Formula & Space group & Theory & Remark & Result & lab value \\
\hline
Rb$_3$CrN$_3$ & P-1 & r2SCAN meta-GGA & - & net spin moment 0.00 μ_B/atom & - \\
PdAsS & P2$_1$3 & r2SCAN meta-GGA & - & hyperbolic bandwidth 0.00 eV; C* value in CIELAB colour space 10; lightness in CIE L*a*b* colour space 69; CIELAB red–green component 9; yellowness (b*) -6; smallest eigenvalue of the plasma frequency tensor 2.93 eV & - \\
MgCu2-type ZrV$_2$ & - & r2SCAN meta-GGA & the magnetic order is undecided & net spin moment 0.00 μ_B/atom & - \\
ilmenite NaSbO3 & R-3 & r2SCAN+rVV10 & - & volume per atom 12.8 Å^3/atom & volume 12.92 Å³/atom (diffraction) \\
InSe & R-3m & r2SCAN+rVV10 & - & crystal density 5.44 g/cm³; energy above the lowest-energy combination of other phases -38 meV atom⁻¹; atomization energy per atom 3.32 eV/atom & InSe (phase not stated): density 5.55 g/cm³ \\
Nb5Ga3B & P63/mcm & a learned potential, quasi-harmonic to first order, on a structure that the potential relaxed and DFT didn't & - & mean linear thermal expansivity at room temperature calculated with a machine-learned force field (MLFF) 6.9 ppm/K; mean linear thermal expansion coefficient from 300 to 1000 K predicted by a machine-learning potential 7.4 ppm/K; Grüneisen parameter γ at room temperature (MLIP) 1.55; thermal pressure coefficient αK_T at room temperature (MLIP) 3.70 MPa/K; linear thermal expansion coefficient along the a axis at room temperature from a machine-learning potential 6.9 ppm/K; α$_b$ (300 K, MLIP) 6.9 ppm/K & - \\
KHgP & P63/mmc & r2SCAN+rVV10 & - & volume per atom 26.9 Å^3/atom & - \\
AcInSe$_2$ & R-3m & r2SCAN meta-GGA & - & electronic dielectric constant 7.16; min ω$_{opt}$(Γ) 36 cm^-1; maximum phonon frequency ω$_{max}$ 169 cm^-1 & - \\